Simulation summary

| crystal | symmetry | theory | cell volume per atom [A^3/atom] | experiment |
|---|---|---|---|---|
| InGeSbTe4 | R3m | rev-vdW-DF2 | 30 | - |
| Ga5PAs4 | #160 | MACE-MPA-0 (machine-learned potential) | 23 | - |
| 4H-ZnSe | - | Stillinger-Weber (force field) | 23 | ZnSe (F-43m): volume = 22.76 Å³/atom (diffraction) |
| Fe3CoPdNi | Amm2 | GGA-PBEsol | 12 | - |